Q: What does PBEsol give for the barium strontium chloride BaSr2Cl6 (No. 174)?
A: The polycrystalline shear modulus in the Voigt-Reuss-Hill approximation is 17.83 GPa, the VRH-averaged elastic modulus E is 46.81 GPa, the highest phonon frequency at q = 0 for the cell used in the calculation is 232.7 1/cm, the mixing energy relative to BaCl2 and SrCl2 in the P-62m structure is -1.102 meV atom⁻¹, the Hill-averaged Poisson ratio is 0.312 and the longitudinal sound velocity vl (polycrystalline) is 4.157 km/s.

Task: estimate the MACE-MPA-0 (machine-learned potential) result for ordered In0.5Ga0.5AlSe3 (No. 1).
Answer: polycrystalline shear modulus in the Voigt-Reuss-Hill approximation 17.98 GPa, VRH-averaged elastic modulus E 44.61 GPa, highest phonon frequency at q = 0 for the cell used in the calculation 380.7 1/cm, mixing energy relative to GaAlSe3 and InAlSe3 in the Cc structure 2.485 meV atom⁻¹, Hill-averaged Poisson ratio 0.240 and longitudinal sound velocity vl (polycrystalline) 3.480 km/s

Task: estimate the PET-MAD-S 1.6 (machine-learned potential) result for HfGeSi4N8 (No. 82).
Answer: polycrystalline shear modulus in the Voigt-Reuss-Hill approximation 88.30 GPa, VRH-averaged elastic modulus E 234.5 GPa, highest phonon frequency at q = 0 for the cell used in the calculation 960.6 1/cm, Hill-averaged Poisson ratio 0.328, longitudinal sound velocity vl (polycrystalline) 8.084 km/s and speed of sound (shear waves, polycrystal) 4.090 km/s

Q: What does MACE-MPA-0 (machine-learned potential) give for SnSi2HfO8 (No. 47)?
A: The polycrystalline shear modulus in the Voigt-Reuss-Hill approximation is 127.3 GPa, the VRH-averaged elastic modulus E is 321.8 GPa, the highest phonon frequency at q = 0 for the cell used in the calculation is 822.0 1/cm and the mixing energy relative to Sn3HfO8 and Si3HfO8 in the Pmmm structure is 22.29 meV atom⁻¹.

Task: estimate the Stillinger-Weber (force field) result for ordered Hg0.5Zn0.5Se0.5Te0.5 (No. 160).
Answer: polycrystalline shear modulus in the Voigt-Reuss-Hill approximation 20.70 GPa, VRH-averaged elastic modulus E 54.99 GPa, elastic stiffness coefficient c11 79.57 GPa, elastic stiffness coefficient c12 38.72 GPa, elastic stiffness coefficient c13 38.31 GPa and elastic stiffness coefficient c33 92.05 GPa

Task: estimate the r²SCAN result for tin diselenide (No. 227).
Answer: polycrystalline shear modulus in the Voigt-Reuss-Hill approximation 23.68 GPa, VRH-averaged elastic modulus E 58.59 GPa, elastic stiffness coefficient c11 58.98 GPa, elastic stiffness coefficient c12 26.26 GPa, elastic stiffness coefficient c44 30.33 GPa and Hill-averaged Poisson ratio 0.237

Task: estimate the PBEsol result for SnGeSiN4 (Pm).
Answer: polycrystalline shear modulus in the Voigt-Reuss-Hill approximation 64.60 GPa and VRH-averaged elastic modulus E 166.9 GPa

Q: What does PET-OMAD-S (machine-learned potential) give for ordered Cd0.25Zn0.75Se0.25S0.25Te0.5 (No. 8)?
A: The polycrystalline shear modulus in the Voigt-Reuss-Hill approximation is 21.58 GPa, the VRH-averaged elastic modulus E is 57.14 GPa, the highest phonon frequency at q = 0 for the cell used in the calculation is 264.7 1/cm and the mixing energy relative to CdZn3Se2Te2 and CdZn3S2Te2 in the Cmm2 structure is 0.828 meV atom⁻¹.

Q: What does MACE-MPA-0 (machine-learned potential) give for ZrOTe (No. 198)?
A: The polycrystalline shear modulus in the Voigt-Reuss-Hill approximation is 33.65 GPa, the VRH-averaged elastic modulus E is 92.95 GPa, the elastic stiffness coefficient c11 is 148.0 GPa, the elastic stiffness coefficient c12 is 121.3 GPa, the elastic stiffness coefficient c44 is 61.33 GPa and the Hill-averaged Poisson ratio is 0.381.

Q: What does GFN1-xTB (tight binding) give for In2AlGaP4 (Cm)?
A: The polycrystalline shear modulus in the Voigt-Reuss-Hill approximation is 32.12 GPa, the VRH-averaged elastic modulus E is 83.77 GPa, the mixing energy relative to InGaP2 and InAlP2 in the Cm structure is -17.30 meV atom⁻¹, the Hill-averaged Poisson ratio is 0.304, the estimated Vickers hardness (empirical correlation) is 4.851 GPa and the longitudinal sound velocity vl (polycrystalline) is 5.389 km/s.

Task: estimate the PBE+D3(BJ) result for Te11Se (No. 5) (remark: doubtful).
Answer: polycrystalline shear modulus in the Voigt-Reuss-Hill approximation 17.58 GPa, VRH-averaged elastic modulus E 44.96 GPa, Hill-averaged Poisson ratio 0.279, longitudinal sound velocity vl (polycrystalline) 2.966 km/s, speed of sound (shear waves, polycrystal) 1.643 km/s and θD from elastic constants 172.5 K

Task: estimate the PBEsol result for ordered In0.75Ga0.25As0.25P0.75 (No. 6).
Answer: polycrystalline shear modulus in the Voigt-Reuss-Hill approximation 33.88 GPa, VRH-averaged elastic modulus E 86.92 GPa, mixing energy relative to In3GaP4 and In3GaAs4 in the Amm2 structure 5.710 meV atom⁻¹, Hill-averaged Poisson ratio 0.283, estimated Vickers hardness (empirical correlation) 5.116 GPa and longitudinal sound velocity vl (polycrystalline) 4.780 km/s

Task: estimate the PET-OMAD-S (machine-learned potential) result for ordered Ga0.5Al0.5P (No. 160).
Answer: polycrystalline shear modulus in the Voigt-Reuss-Hill approximation 43.68 GPa and VRH-averaged elastic modulus E 111.0 GPa

Task: estimate the SevenNet-l3i5+D3(BJ) (machine-learned potential) result for ordered LiTa0.5Nb0.5O3 (No. 148).
Answer: polycrystalline shear modulus in the Voigt-Reuss-Hill approximation 82.41 GPa, VRH-averaged elastic modulus E 207.2 GPa, elastic stiffness coefficient c11 246.6 GPa, elastic stiffness coefficient c12 64.00 GPa, elastic stiffness coefficient c13 103.5 GPa and elastic stiffness coefficient c33 246.9 GPa

Q: What does PBEsol give for ordered Sn0.25Ge0.375Si0.375 (No. 8)?
A: The polycrystalline shear modulus in the Voigt-Reuss-Hill approximation is 40.55 GPa, the VRH-averaged elastic modulus E is 101.2 GPa, the Hill-averaged Poisson ratio is 0.248 and the estimated Vickers hardness (empirical correlation) is 6.124 GPa.

Q: What does MACE-MPA-0 (machine-learned potential) give for the tantalum zirconium niobium nitride Ta3Zr2NbN3 (No. 8)?
A: The polycrystalline shear modulus in the Voigt-Reuss-Hill approximation is 89.31 GPa, the VRH-averaged elastic modulus E is 237.7 GPa, the highest phonon frequency at q = 0 for the cell used in the calculation is 527.2 1/cm, the mixing energy relative to TaNbN and TaZrN in the P31m structure is -9.817 meV atom⁻¹, the Hill-averaged Poisson ratio is 0.331 and the longitudinal sound velocity vl (polycrystalline) is 5.649 km/s.

Q: What does MACE-MPA-0 (machine-learned potential) give for ordered Na0.5Li0.5Ta0.5Nb0.5O3 (No. 146)?
A: The polycrystalline shear modulus in the Voigt-Reuss-Hill approximation is 56.48 GPa, the VRH-averaged elastic modulus E is 142.2 GPa, the elastic stiffness coefficient c11 is 182.2 GPa, the elastic stiffness coefficient c12 is 49.23 GPa, the elastic stiffness coefficient c13 is 56.71 GPa and the elastic stiffness coefficient c33 is 195.1 GPa.

Q: What does PET-OMat-S (machine-learned potential) give for L12 Ni3Pd?
A: The polycrystalline shear modulus in the Voigt-Reuss-Hill approximation is 79.97 GPa, the VRH-averaged elastic modulus E is 210.1 GPa, the highest phonon frequency at q = 0 for the cell used in the calculation is 264.2 1/cm, the mixing energy relative to Ni and Pd in the Fm-3m structure is 26.54 meV atom⁻¹, the Hill-averaged Poisson ratio is 0.314 and the longitudinal sound velocity vl (polycrystalline) is 5.488 km/s.

Task: estimate the MACE-MPA-0 (machine-learned potential) result for LuSc2TaO7 (C2221).
Answer: polycrystalline shear modulus in the Voigt-Reuss-Hill approximation 89.38 GPa, VRH-averaged elastic modulus E 225.1 GPa, highest phonon frequency at q = 0 for the cell used in the calculation 888.2 1/cm, mixing energy relative to Lu3TaO7 and Sc3TaO7 in the C2221 structure -20.42 meV atom⁻¹, Hill-averaged Poisson ratio 0.259 and longitudinal sound velocity vl (polycrystalline) 6.261 km/s

Task: estimate the LDA result for Ca6SiCO2 (No. 225) (remark: doubtful).
Answer: polycrystalline shear modulus in the Voigt-Reuss-Hill approximation 57.64 GPa, VRH-averaged elastic modulus E 137.7 GPa, Hill-averaged Poisson ratio 0.195, longitudinal sound velocity vl (polycrystalline) 7.356 km/s, speed of sound (shear waves, polycrystal) 4.530 km/s and θD from elastic constants 562.9 K

When MgO (Fm-3m) is measured, the shear modulus is 128 GPa (recommended reference value G0, fully dense), the Young's modulus is 310 GPa (NaCl type, polycrystal), the C11 is 297.8 GPa (periclase, single crystal, 298 K), the C12 is 95.36 GPa (single crystal, 298 K), the C44 is 155.8 GPa (293 K) and the Poisson's ratio is 0.185 (isotropic average of measured elastic constants).
Q: What does PBEsol give for magnesium oxide?
A: The polycrystalline shear modulus in the Voigt-Reuss-Hill approximation is 129.0 GPa, the VRH-averaged elastic modulus E is 301.8 GPa, the elastic stiffness coefficient c11 is 303.6 GPa, the elastic stiffness coefficient c12 is 76.82 GPa, the elastic stiffness coefficient c44 is 140.6 GPa and the Hill-averaged Poisson ratio is 0.170.

Q: What does PET-OMat-S (machine-learned potential) give for ordered Ta0.5Nb0.5MoO4 (No. 2)?
A: The polycrystalline shear modulus in the Voigt-Reuss-Hill approximation is 100.9 GPa, the VRH-averaged elastic modulus E is 262.4 GPa and the highest phonon frequency at q = 0 for the cell used in the calculation is 734.3 1/cm.

Q: What does MACE-MPA-0 (machine-learned potential) give for NaAg3Ge2S6 (P1)?
A: The polycrystalline shear modulus in the Voigt-Reuss-Hill approximation is 10.68 GPa, the VRH-averaged elastic modulus E is 29.47 GPa, the highest phonon frequency at q = 0 for the cell used in the calculation is 389.6 1/cm, the Hill-averaged Poisson ratio is 0.380, the longitudinal sound velocity vl (polycrystalline) is 3.724 km/s and the speed of sound (shear waves, polycrystal) is 1.640 km/s.

Q: What does PET-OMAD-S (machine-learned potential) give for Zn5HgS4Se2 (No. 8)?
A: The polycrystalline shear modulus in the Voigt-Reuss-Hill approximation is 28.21 GPa, the VRH-averaged elastic modulus E is 74.38 GPa, the highest phonon frequency at q = 0 for the cell used in the calculation is 321.9 1/cm and the mixing energy relative to Hg3S2Se and Zn3S2Se in the Cm structure is 4.739 meV atom⁻¹.